Computed values

With DFT (PBEsol), we obtain for Ge₄NiPtY₂Zn₂ [C222] an average volume per atom of 17.0 A^3/atom.
With SevenNet-l3i5 (machine-learned potential), we obtain for HfMgPtZn [F-43m] (15 GPa) a softest optical mode frequency at q = 0 (negative if unstable) of 88.92 cm⁻¹.
Calculations on ordered Hf₀.₅Zr₁.₅Ag [P4mm] with DFT (PBEsol) (remark: without LO-TO splitting) yield an ω_max(Γ) of 203 cm⁻¹.
With mBEEF, we obtain for CsSbSn [R3m] a ΔHf of -0.38 eV per atom.
Calculations on Cu₃S₄Zr [P-43m] with DFT (r2SCAN) (remark: doubtful) yield a λ of 0.546 and a 300 K electron mean free path of 1.664 nm.
Calculations on B5N2P2As [I-4m2] (at 5 GPa) with GFN1-xTB (tight binding) (remark: without LO-TO splitting) yield an ω_max(Γ) of 929 cm⁻¹.
With LDA (VWN), we obtain for GaYZn [P6₃mc] (4 GPa) a N(E) within ~0.2 eV of EF of 0.163 states/eV per atom.
With GW (G0W0 from PBEsol), we obtain for alpha-strontium metasilicate a calculated energy band gap of 7.07 eV.
With PET-OMat-S+D3(BJ) (machine-learned potential), we obtain for Cs₂I₄InK [P2/m] (remark: without LO-TO splitting) an ω_max(Γ) of 106 cm⁻¹.
With DFT (r2SCAN), we obtain for ordered Mg₀.₇₅Hg₀.₂₅S [P-43m] (+2% equibiaxial strain in (110)) (remark: without LO-TO splitting) an ω_max(Γ) of 333 cm⁻¹.
Calculations on FMgO₄PSr [C2/c] with SevenNet-0+D3(BJ) (machine-learned potential) yield a G_VRH of 43.08 GPa, a Young's modulus (Voigt–Reuss–Hill average) of 112.0 GPa, a Hill-averaged Poisson ratio of 0.299, a polycrystalline longitudinal sound velocity of 6.288 km/s, an aggregate shear-wave velocity VS of 3.365 km/s and a θD from elastic constants of 484.4 K.
Calculations on Bi₂GeTe₄ [R-3m] with optB88-vdW (remark: doubtful: it includes the strain energy of another functional's geometry) yield a ΔHf of -0.18 eV per atom. Experimentally, it has a formation enthalpy of -149.8 kJ/mol (powder, 298 K, EMF of concentration cells).